First-principles data

TiAl (R-3m) | PET-MAD-S 1.6 (machine-learned potential) | average volume per atom: 16 Å^3/atom
B3 AlP, (001)-plane biaxial strain: +2.25% | RPBE | static dielectric constant ε_0: 11; vs measured: unstrained AlP (F-43m): static permittivity = 9.8 (300 K)
tetragonal SrZrO3, [110] axis strained uniaxially by -2% | PBE | mean transverse strain ε_trans: 0.380 %
Se (P3121), under an applied pressure of 1.5 GPa | r2SCAN+rVV10+SOC | average volume per atom: 25 Å^3/atom; vs measured: Se (P3121) at ambient pressure: volume = 26.10 Å³/atom (diffraction)
In2AlP2Sb (I-4m2), +0.75% biaxial strain in the (001) plane | LDA | min. optical phonon freq. at Γ (imag. as negative): 44.46 cm^-1
TiSn3O8 (Immm) | PBE | density: 6.061 g/cm³ | average distance from each atom to its closest neighbor: 2.024 Å | a-axis lattice constant: 6.363 Å | unit-cell edge length b: 6.763 Å | c: 6.773 Å | ⟨d_NN⟩ (Sn site, 6-fold coordination): 2.089 Å
CdZn2O3 (Imm2) | LDA (remark: doubtful: the gap is so narrow that the bands may be crossed or inverted) | calculated band gap E_g: 0.0 eV
SrSnO2 (P4mm) | SevenNet-l3i5+D3(BJ) (machine-learned potential) (remark: doubtful: it relaxed to a cell whose proportions differ from the given one's by over 8%; without LO-TO splitting) | top zone-centre optical mode: 326 cm^-1
RbKCo2F8 (Pmmn) | PBE+U | total magnetic moment per atom: 0.0 Bohr magnetons per atom
Ba2MnHgS4 (P4/mmm), shear strain of +1.5% between the [100] and [001] directions | revPBE | electronic DOS in a window of about ±0.2 eV centered on the Fermi energy: 0.229 states/eV per atom | electron spin polarization in an energy window around E_F: -71.68 % | maximum spin magnetic moment on a single atom: 3.905 μ_B
GeSi5C6 (P31m) | PBE | electron band mass: 0.37 mₑ
Sn2O3 (P21/c), at the lattice parameters of Pb2O3 | r2SCAN | calculated min. direct gap: 1.731 eV
PtVGeSi (Pm), -3% biaxial strain in the (001) plane | PBEsol | electronic DOS in a window of about ±0.2 eV centered on the Fermi energy: 0.626 states/eV per atom | strain energy: 22.20 meV/atom | mean biaxial stress (tension positive): -8.009 GPa
CsLiTa2O6 (Fm-3m) | PBEsol | calculated min. direct gap: 2.103 eV
ordered Sn0.5Si0.5O2 (P2), [100] axis strained uniaxially by -1.5% | MACE-MPA-0 (machine-learned potential) | average volume per atom: 15 Å^3/atom
ordered MoSe1.75S0.25, two-dimensional crystal | PBEsol | enthalpy of formation: -0.7 eV atom⁻¹
BaFe2V2O8 (P1) | r2SCAN | total magnetic moment per atom: 0.6 Bohr magnetons per atom
ordered Zr0.25Ti0.75Si (Pm) | PBEsol | electronic DOS in a window of about ±0.2 eV centered on the Fermi energy: 0.312 states/eV per atom
cubic K2SnBr6 (Fm-3m), (001)-plane biaxial strain: -0.75% | PBEsol | average volume per atom: 32 Å^3/atom
ZrTiO4 (F-43m), on the lattice of GeTiO4 | GW (G0W0 from PBE) | calculated min. direct gap: 6.484 eV; vs measured: unstrained ZrTiO4 (alloy, Pbcn): band gap = 3.65 eV (diffuse reflectance at room temperature)
Ba2TiSnO6 (Pmm2) | PBE | distance from Ba to its farthest first-shell neighbor: 2.991 Å
Ni3Cu3Sn2 (Amm2) | RPBE (remark: doubtful: it includes the strain energy of another functional's geometry) | enthalpy of formation: 0.0 eV atom⁻¹
LuSbO4 (P21212) | PW91 (remark: doubtful: it relaxed to a cell whose proportions differ from the given one's by over 8%) | average volume per atom: 13 Å^3/atom
Li2BiNbSe6 (P4/m) | PET-OMat-S (machine-learned potential) | average volume per atom: 27 Å^3/atom
Co6PdNi (Pm), -3% biaxial strain in the (001) plane | PBEsol | a-axis lattice constant: 4.203 Å | unit-cell edge length b: 2.425 Å | c: 8.373 Å | density: 10.23 g/cm³ | average distance from each atom to its closest neighbor: 2.410 Å | smallest first-neighbour distance of cobalt: 2.397 Å
In2NP (R3m) | MACE-MPA-0 (machine-learned potential) | enthalpy of formation: 0.0 eV atom⁻¹
AlYSc2O6 (R32) | HSE06 | calculated band gap E_g: 5.0 eV
Hf2Zr2C3N (R-3m) | WC (remark: doubtful: it includes the strain energy of another functional's geometry) | enthalpy of formation: -1.4 eV atom⁻¹
Li2TaSbO6 (P4/m) | PBE (remark: without LO-TO splitting) | top zone-centre optical mode: 838 cm^-1
HgBi3 (Pm-3m) | MACE-MPA-0 (machine-learned potential) (remark: without LO-TO splitting) | top zone-centre optical mode: 48 cm^-1
ordered Sc0.5Ga0.5N (P-4m2) | SevenNet-l3i5 (machine-learned potential) | average volume per atom: 13 Å^3/atom
HfNbTi2O8 (Cmm2) | PBEsol | maximum spin magnetic moment on a single atom: 0.217 μ_B